In$_{2}$Ti$_{5}$ in C2/m, #12, [001] axis strained uniaxially by -3% / DFT (r2SCAN) / volume: 18.1 Å³ per atom
Cu4ZrSnS6 in Cm / MACE-MPA-0 (machine-learned potential) / volume: 20.4 Å³ per atom
ZnAlInS2Te2 in C2 / DFT (PBEsol) / volume: 26.7 Å³ per atom
ordered In$_{0.5}$Al$_{0.5}$P$_{0.5}$As$_{0.5}$ in P3m1, #156 / DFT (LDA) / volume: 23.6 Å³ per atom
Cu$_{3}$Ba$_{2}$O$_{5}$ in Cmmm, #65 / DFT (r2SCAN) / volume: 15.0 Å³ per atom
Sn$_{2}$ScLiO$_{6}$ in R3, #146 / SevenNet-0+D3(BJ) (machine-learned potential) / volume: 11.6 Å³ per atom
Ga$_{2}$PbPt$_{2}$ in P6$_{3}$/mmc, #194 / hybrid DFT (HSE06) / volume: 19.3 Å³ per atom
InGaP2 in Cmmm / DFT (PBEsol) / volume: 18.4 Å³ per atom
scheelite-type NaO$_{4}$I, -0.5% equibiaxial strain in (001) / DFT (PBEsol) / volume: 13.8 Å³ per atom; vs expt.: unstrained NaO4I (I41/a): volume = 14.18 Å³/atom (diffraction)
PdNiPt$_{8}$La$_{2}$ in P6/mmm, #191 / DFT (r2SCAN) / volume: 18.2 Å³ per atom
AuCa$_{2}$O$_{2}$Cl in R$\bar{3}$m, #166, +2% equibiaxial strain in (0001) / DFT (PBEsol) / volume: 19.0 Å³ per atom
Al$_{5}$Fe in P$\bar{6}$2m, #189, magnetic moments reversed on every other (0001) plane / DFT (r2SCAN) / volume: 14.2 Å³ per atom
ZrLa$_{2}$O$_{2}$ in I4/mmm, #139 / DFT (PBEsol) / volume: 24.1 Å³ per atom
C18H15ClF3NO in P1 / DFT (LDA) / volume: 9.3 Å³ per atom
InCoFe in I4mm, #107 / DFT (r2SCAN) / volume: 14.5 Å³ per atom
GeSe3 in P21/m / rev-vdW-DF2 / volume: 24.8 Å³ per atom
In$_{3}$Cu$_{5}$Ni$_{4}$ in P3m1, #156 / DFT (PBEsol) / volume: 13.1 Å³ per atom
BiInBa$_{6}$Sb in P$\bar{6}$, #174 / SevenNet-0 (machine-learned potential) / volume: 45.1 Å³ per atom
C$_{4}$H$_{6}$N$_{2}$Te$_{2}$Ge in Pmmn, #59 / r2SCAN+D3(BJ) / volume: 16.4 Å³ per atom
Bi$_{2}$Zn$_{2}$Ba in I4/mmm, #139, [110] axis strained uniaxially by +1.5% / BEEF-vdW / volume: 30.2 Å³ per atom
Mo$_{3}$TiS$_{2}$Te$_{6}$ in P3m1, #156 / r2SCAN+rVV10 / volume: 24.0 Å³ per atom
beta-tridymite silica / SevenNet-0 (machine-learned potential) / volume: 17.3 Å³ per atom; vs expt.: volume = 15.23 Å³/atom (diffraction)
NiTi$_{2}$ in I4/mcm, #140 / DFT (PBEsol) / volume: 14.4 Å³ per atom; vs expt.: NiTi2 (Fd-3m): volume = 14.94 Å³/atom (diffraction)
ordered Cs$_{0.5}$Rb$_{0.5}$KPtTe$_{2}$ in C2, #5, -1% equibiaxial strain in (010) / hybrid DFT (HSE06) / volume: 34.8 Å³ per atom